First-principles data

According to HSE, rhombohedral HgIn4P4S [R3m, no. 160] has a computed electronic band gap of 1.17 eV. According to full matrix elements in PBEsol, on HSE06's bands, NaHoS2 [R-3m] (carriers: electrons) has an electron mobility calculated with full electron–phonon matrix elements of 56 cm²/(V s). At the r²SCAN level, rhombohedral CdS [R3m, no. 160] shows a cell volume per atom of 25.3 Å³ per atom. In the lab, CdS (F-43m) shows a volume of 24.81 Å³/atom (diffraction). According to Boltzmann equation in r2SCAN+U, rhombohedral CsHf2V3O12 [R-3c, no. 167] (temperature: 300) has a directionally averaged κ_L at room temperature (BTE, r2SCAN+U) of 0.98 W m⁻¹ K⁻¹, a lowest directional κ_L at room temperature (r2SCAN+U, phonon BTE) of 0.96 W m⁻¹ K⁻¹, a κ_lat anisotropy ratio (max/min) at room temperature from BTE calculations using r2SCAN with a Hubbard U correction of 1.07, an average frequency-normalised phonon broadening at room temperature at the r2SCAN+U level of 6.5 % and a relative coherence contribution to the lattice thermal conductivity at room temperature (r2SCAN+U) of 53 %. At the r²SCAN level, orthorhombic Na2PtO2 [Immm, no. 71] shows a D_calc of 6.74 g/cm3, an energy above the convex hull of competing phases of -30 meV per atom and an atomisation energy per atom of 3.95 eV per atom. According to HSE, trigonal BeRe2O8 [P-3m1, no. 164] has a computed E_g (direct) of 5.08 eV. At the HSE level, rhombohedral Ba6Cu3Sn3SbSe16 [R3c, no. 161] shows a computed electronic band gap of 1.65 eV. At the PBE0 level, cubic CsReO4 [F-43m, no. 216] shows a net magnetic moment μ of 0.00 μB per atom. At the HSE level, monoclinic Cs3K3Pd2PtC6 [C2, no. 5] shows a computed electronic band gap of 2.08 eV. At the isotropic Eliashberg theory in r2SCAN level, tetragonal Nd9Th [P4/m, no. 83] shows a superconducting critical temperature T_c from the isotropic Eliashberg equations of 5.8 K. At the Meep, on r2SCAN level, orthorhombic Hf2IrAl3 [Ama2, no. 40] shows a photomask dense-line image contrast of 95.4 % and a two-pitch best-focus delta of the mask of 5.4 nm. According to r²SCAN, trigonal BeWSiO6 [P312, no. 149] has a cell volume per atom of 8.5 Å³ per atom. At the HSE level, tetragonal AlBAs2 [I-42d, no. 122] shows a net magnetic moment μ of 0.00 μB per atom. At the r²SCAN level, the (03-32) face of trigonal Ti4Sn5O18 [P321, no. 150] shows a surface energy σ of 1.35 J/m2. At the HSE level, triclinic MgAl3NOF12 [P1, no. 1] shows a computed electronic band gap of 3.89 eV. According to r²SCAN, La17Sc15O48 [P-1] has an ε_s of 32.9. According to Boltzmann equation in PET-MAD, on a structure that the potential relaxed and DFT didn't, orthorhombic ordered Mg1.5CdZn0.5As2 [Pbca, no. 61] (temperature: 300) has a mean lattice thermal conductivity κ_L at room temperature (BTE, machine learning potential) of 0.79 W m⁻¹ K⁻¹, a lattice thermal conductivity along the most conductive direction at room temperature from the Boltzmann transport equation with a machine-learned potential of 0.84 W m⁻¹ K⁻¹, a lattice thermal conductivity along the least conductive direction at room temperature (BTE, machine-learned potential) of 0.74 W m⁻¹ K⁻¹, a κ_L,max/κ_L,min at room temperature (MLIP, BTE) of 1.14, a mean phonon thermal conductivity κ_ph at room temperature for isotopically pure material (Boltzmann transport, machine-learned force field) of 0.79 W m⁻¹ K⁻¹ and a mean frequency-normalised phonon linewidth at room temperature from MLIP-based Boltzmann transport of 4.68 %. At the r²SCAN level, the (210) surface of Y3MgN [Pm-3m] shows a surface energy σ of 1.30 J/m2. At the r²SCAN level, AgCuO2 [C2/m] shows a shear modulus of elasticity of 18 GPa and an elastic modulus of 49 GPa. According to AMSET without the carriers' screening of phonons (r2SCAN's bands fitted to HSE06's, with spin-orbit coupling), monoclinic Sr4Cu2O7 [P21/c, no. 14] has a relative contribution of polar optical phonons to electron scattering in the pure crystal at 900 K of 98 %, an AMSET peak σS² along the most favourable axis divided by σS² along the least favourable axis at equal n-type doping and 900 K of 2.7, a maximum n-type power factor along the best axis at 900 K (AMSET) of 0.9 μW/(cm K²), an AMSET n-type conductivity at 900 K for n = 10¹⁹ cm⁻³ of 0.00 S/cm and an electron drift mobility μ computed using AMSET at a carrier density of 10¹⁹ cm⁻³ and 900 K of 0.0 cm²/(V s). At the r²SCAN level, trigonal KNaPbCd3O6 [P3112, no. 151] shows an E_f of -1.32 eV per atom. According to r2SCAN+U, AlV3O6F2 [Cm] (remark: the magnetic order is undecided) has a maximum magnetic moment on an individual atom of 1.18 μ_B, a μ_0M_s of 0.34 T, an abs((N_↑ − N_↓)/(N_↑ + N_↓)) at E_F of 100 % and a min(E_non-FM) − E_FM of 0.0 meV per magnetic atom. According to Boltzmann equation in PET-MAD, on a structure that the potential relaxed and DFT didn't, tetragonal ZnBeSe2 [P-4m2, no. 115] (temperature: 300) has a mean lattice thermal conductivity κ_L at room temperature (BTE, machine learning potential) of 25.66 W m⁻¹ K⁻¹, a lattice thermal conductivity along the most conductive direction at room temperature from the Boltzmann transport equation with a machine-learned potential of 28.33 W m⁻¹ K⁻¹, a lattice thermal conductivity along the least conductive direction at room temperature (BTE, machine-learned potential) of 20.32 W m⁻¹ K⁻¹, a κ_L,max/κ_L,min at room temperature (MLIP, BTE) of 1.39, a mean phonon thermal conductivity κ_ph at room temperature for isotopically pure material (Boltzmann transport, machine-learned force field) of 28.59 W m⁻¹ K⁻¹ and a mean frequency-normalised phonon linewidth at room temperature from MLIP-based Boltzmann transport of 0.52 %. According to r2SCAN+rVV10, the (100) face of orthorhombic CsRbCd2MnTe4 [Ima2, no. 46] (remark: may be polar) has a surface energy σ of 0.70 J/m2.